With PET-OMat-S (machine-learned potential), we obtain for ordered Nb0.5Ta0.5Si in P4/mmm a volume of 17 Å³/atom.
With DFT (PBE), we obtain for HfWO5 in Pmn21 (at 5 GPa) a volume of 14 Å³/atom.
With PET-OMAD-S (machine-learned potential), we obtain for hexagonal LaCl3 in P63/m (at 2 GPa) a volume of 26 Å³/atom.
Calculations on BiInN4Sc2 in P4/mmm (under biaxial strain of +1% in the (001) plane) with PET-OMat-S (machine-learned potential) yield a volume of 14 Å³/atom.
With WC, we obtain for NaCl-type CdTe a volume of 27 Å³/atom. In experiments on CdTe (F-43m), the volume is 34.01 Å³/atom (diffraction).
With DFT (PBEsol), we obtain for ordered Sn0.5Ge0.4Si0.1 in Cm (uniaxially strained by +3% along [010]) a volume of 28 Å³/atom.
With DFT (PBEsol), we obtain for BaCdCl2F2 in R-3m a volume of 24 Å³/atom.
Calculations on LaMnZn2 in P4/mmm (uniaxially strained by -1% along [100]) with CHGNet 0.3.0 (machine-learned potential) yield a volume of 20 Å³/atom.
With DFT (PBEsol), we obtain for HfO6RuSr2 in I4/m (under biaxial strain of +2% in the (001) plane) a volume of 13 Å³/atom.
With DFT (PBEsol), we obtain for tetragonal F2Pd a volume of 13 Å³/atom. Experiment gives it a volume of 13.64 Å³/atom (diffraction).
With DFT-LDA, we obtain for Ir4ZnZr in F-43m (under 4.5 GPa pressure) a volume of 16 Å³/atom.
With PET-OMat-S (machine-learned potential), we obtain for C8Si7Ta in P3m1 a volume of 11 Å³/atom.
With PBE+D3(BJ), we obtain for Al3In3N4P2 in P3m1 a volume of 15 Å³/atom.
With DFT (PBE), we obtain for Ru2TaTi in P4/mmm a volume of 15 Å³/atom.
Calculations on Hg2SSe in P-4m2 with CHGNet 0.3.0 (machine-learned potential) yield a volume of 29 Å³/atom.
With EAM (force field), we obtain for Fe2NiPdPt2 in Cm a volume of 13 Å³/atom.
Calculations on O8SiSnZn4 in I-4 with SevenNet-l3i5+D3(BJ) (machine-learned potential) yield a volume of 13 Å³/atom.
With SevenNet-l3i5 (machine-learned potential), we obtain for Ge5Se7Sn2 in C2/m (uniaxially strained by -1% along [001]) a volume of 24 Å³/atom.
With r2SCAN meta-GGA, we obtain for AlLiO2 in P63/mmc a volume of 10 Å³/atom. As measured, AlLiO2 (P41212) has a volume of 10.43 Å³/atom (345 K, diffraction).
With PET-OMAD-S (machine-learned potential), we obtain for ordered Hf0.75Zr0.25O2 in I-42m (under biaxial strain of -2.4% in the (100) plane) a volume of 11 Å³/atom.
With DFT (PBEsol), we obtain for N2TaW in Pmm2 (Pmm2 ordering, 33% unlike pairs) a volume of 10 Å³/atom.
Calculations on B1 AsGa with DFT (PBEsol) yield a volume of 19 Å³/atom. When AsGa (F-43m) is measured, the volume is 22.59 Å³/atom (diffraction).
With GFN1-xTB (tight binding), we obtain for C2N3Ti5 in I4/mmm (uniaxially strained by +3% along [001]) a volume of 10 Å³/atom.
Calculations on InBP2 in P-4m2 (+3% biaxial strain in the (001) plane) with LAK yield a volume of 19 Å³/atom.
With RPBE, we obtain for CsMoO8WY in P3m1 a volume of 24 Å³/atom.
With rev-vdW-DF2, we obtain for Al2Cu5Rh in R-3m a volume of 13 Å³/atom.
Calculations on GeO8Si2Sn in Imm2 (under biaxial strain of +1% in the (010) plane) with rigid-ion Morse (force field) yield a volume of 10 Å³/atom.
With DFT-LDA, we obtain for beta-Br3Ti in P63/mcm a volume of 24 Å³/atom. Measurements on Br3Ti (R-3) find a volume of 28.21 Å³/atom (diffraction).
With DFT (PBEsol), we obtain for GeNb2Si3Ta2 in Pm (under biaxial strain of -0.75% in the (001) plane) a volume of 16 Å³/atom.
Calculations on AgNi2Al in F-43m (at 12 GPa) with DFT (PBE) yield a volume of 12 Å³/atom.
With rSCAN, we obtain for ordered Sb0.5As1.5Ga in P3m1 a volume of 27 Å³/atom.
Calculations on MnFePd3Ni3 in P-4m2 with DFT (PBE) yield a volume of 13 Å³/atom.